Calculated properties

Calculations on ZrTi3N2 (No. 38) with HSE06 hybrid DFT yield a calculated bandgap of 0.00 eV.
Calculations on V6WO12 (No. 148) (on the lattice of In6WO12) with HSEsol yield a total magnetic moment per atom of 0.63 μB/atom.
With PET-OMat-S (machine-learned potential), we obtain for Cd3Mg3S2Se4 (No. 156) a C44 of 15.15 GPa, a Voigt-Reuss-Hill Poisson ratio ν_VRH of 0.345, a longitudinal sound velocity v_l (polycrystalline) of 4.143 km s⁻¹, a polycrystalline shear wave velocity of 2.017 km s⁻¹ and a Debye temperature (elastic) of 224.6 K.
With r2SCAN meta-GGA, we obtain for Pb2Zn5S5Te2 (No. 160) (remark: without LO-TO splitting) an ω_max(Γ) of 326 cm^-1.
Calculations on Mg5TiSn2 (No. 21) with DFT (PBEsol) yield a longitudinal sound velocity v_l (polycrystalline) of 4.891 km s⁻¹, a polycrystalline shear wave velocity of 2.774 km s⁻¹ and a Debye temperature (elastic) of 333.5 K.
With r2SCAN0, we obtain for SnGe3Si6 (R3m) (+1.2% biaxial strain in the (0001) plane) a volume of 22.3 Å³ per atom.
Calculations on SnSi3 (P3m1) (-1% uniaxial strain along [0001]) with r2SCANh yield a calculated lowest direct bandgap of 0.745 eV.
Calculations on MnAg8 (No. 139) with HSE06 hybrid DFT (remark: not the ground state) yield a calculated bandgap of 0.00 eV.
With PET-OMat-S (machine-learned potential), we obtain for InGa4Al3N8 (No. 160) a C44 of 88.02 GPa, a Voigt-Reuss-Hill Poisson ratio ν_VRH of 0.245, a Vickers hardness (empirical model) of 15.41 GPa, a longitudinal sound velocity v_l (polycrystalline) of 7.663 km s⁻¹, a polycrystalline shear wave velocity of 4.453 km s⁻¹ and a Debye temperature (elastic) of 645.5 K.
With r2SCAN+rVV10, we obtain for SnS (No. 156) a volume of 27.7 Å³ per atom. Experiment gives SnS (Pnma) a volume of 24.54 Å³/atom (diffraction).
Calculations on hexagonal MoP with r2SCAN meta-GGA yield a density of states within about 0.2 eV of the Fermi energy of 0.376 states/eV per atom, an avg. Fermi velocity v_F of 6.365 10⁵ m/s, a free-carrier plasma energy averaged over all directions of 5.485 eV, an ω_p (basal plane) of 5.178 eV, an ω_p ∥ c of 6.054 eV and a direction-averaged ρλ of 11.49 10⁻¹⁶ Ω m².
With PET-OMat-S (machine-learned potential), we obtain for Mg2PtPd (No. 123) a heat of formation of -0.79 eV atom⁻¹.
With HSE06 hybrid DFT, we obtain for Na2SiP2 (No. 72) a calculated bandgap of 1.59 eV.
Calculations on CsZn2BO3Cl2 (No. 155) with HSE06 hybrid DFT yield a calculated bandgap of 5.63 eV.
With HSE06 hybrid DFT, we obtain for SrTe (P63/mmc) (at 1.5 GPa) a calculated bandgap of 2.54 eV. Measurements on SrTe (Fm-3m) at ambient pressure find a smallest direct gap of 3.6 eV (optical spectroscopy).
With TASK, we obtain for GaVO4 (No. 63) a calculated lowest direct bandgap of 3.912 eV.